DFT results

HSE06@PBE predicts that ordered In0.75Ga0.25P0.5As0.5 (Amm2) (P = 1 GPa) has a computed band gap of 0.9 eV. Measurements on unstrained GaN (cubic, F-43m) find a band gap of 3.3 eV. HSE06@PBE gives zinc blende gallium(III) nitride (F-43m) (+2.4% equibiaxial strain in (001)) a computed band gap of 2.7 eV. GFN1-xTB (tight binding) gives B8N7P (Pm) (+1.6% uniaxial strain along [010], other dimensions held) a computed band gap of 4.2 eV. Experiment gives Pb2ScNbO6 (alloy, Pm-3m) a band gap of 3.2 eV (optical absorption edge). HSE06 predicts that lead scandium niobate (Pmm2) has a computed band gap of 3.4 eV. optB88-vdW predicts that InB5N5Sb (P3m1) has a computed band gap of 0.0 eV. PBE+U gives Ni2Rh2LaSm (Imm2) (at the lattice parameters of SmLaRh2Pt2) a computed band gap of 0.0 eV. PBEsol predicts that magnesite (magnesium carbonate) (R-3c) has a computed band gap of 5.0 eV. LAK predicts that Tl4Pt (Im-3m) (P = 3 GPa) has a computed band gap of 0.0 eV. r2SCAN gives NbTiN2 (P4/mmm) (+1% axial strain in the [110] direction) a computed band gap of 0.0 eV. PBE gives Ni2PtFe2 (R-3m) a computed band gap of 0.0 eV. optB88-vdW gives Cd2AsI (R3m) a computed band gap of 0.0 eV. PBEsol gives Sr2NbTiO6 (P4/mmm) (-2% uniaxial strain along [001]) a computed band gap of 0.0 eV. LDA gives AlBP2 (P3m1) (+2% equibiaxial strain in (0001)) a computed band gap of 0.6 eV. HSEsol predicts that ordered In0.5Ga0.5P0.5As0.5 (I2_12_12_1) has a computed band gap of 1.0 eV. As measured, unstrained VH0.5 (alloy) has a band gap of 0 eV (a metal, no gap). r2SCAN predicts that divanadium hydride (I4_1/amd) (-2% equibiaxial strain in (001)) has a computed band gap of 0.0 eV. GW (G0W0 from LDA) predicts that Al3PAs2 (P3m1) (P = 4 GPa) has a computed band gap of 1.8 eV. LAK predicts that Zr3CN (R3c) has a computed band gap of 0.0 eV. vdW-DF-cx gives PbTiBa2O6 (P4/mmm) a computed band gap of 0.4 eV. PBE0@PBE gives TlLiF4 (R-3m) a computed band gap of 5.1 eV. PBEsol gives MnGe2 (Fmmm) (remark: not the ground state) a computed band gap of 0.0 eV. PBE gives ordered Cd2PbSe0.5S2.5 (P3m1) (at the lattice parameters of Cd4Hg2SeS5) a computed band gap of 0.9 eV. As measured, unstrained YSe (Fm-3m) has a band gap of 0 eV (a metal, no gap). PBEsol predicts that rock-salt YSe (Fm-3m) (+2.4% biaxial strain in the (001) plane, other dimensions held) has a computed band gap of 0.0 eV. HSE06 predicts that ordered In0.5Ga0.5Te (I4/mcm) has a computed band gap of 0.0 eV. PBE+D3(BJ) gives Al4SnO8 (C2/m) (+1.5% biaxial strain in the (001) plane) a computed band gap of 3.5 eV. When Ag (Fm-3m) is measured, the band gap is 0 eV (a metal, no gap). MS2 gives elemental silver a computed band gap of 0.0 eV. HSE06@PBE gives LuTeF (R-3m) a computed band gap of 1.0 eV. In the lab, CsCl (Pm-3m) shows a band gap of 8.3 eV. HSE06@PBE predicts that alpha-CsCl (Pm-3m) has a computed band gap of 6.6 eV. rev-vdW-DF2 predicts that PbGe2SnTe5 (P3m1) (P3m1 chemical order, 10% hetero-pairs) has a computed band gap of 0.0 eV. PBEsol gives a free-standing 2D crystal of CdCaCl4 (-3% in-plane uniaxial strain perpendicular to the shortest lattice vector) a computed band gap of 4.0 eV. HSEsol predicts that a sheet of SnGeO2 (+2.4% uniaxial strain along a shortest lattice vector) has a computed band gap of 3.8 eV. In experiments on WC (P-6m2), the band gap is 0 eV (a metal, no gap). revPBE gives hexagonal WC (P-6m2) a computed band gap of 0.0 eV. As measured, unstrained ZnS (8H, P63mc) has a band gap of 3.83 eV. PBEsol predicts that 8H-zinc(II) sulfide (P6_3mc) (+1.6% equibiaxial strain in (0001)) has a computed band gap of 1.9 eV.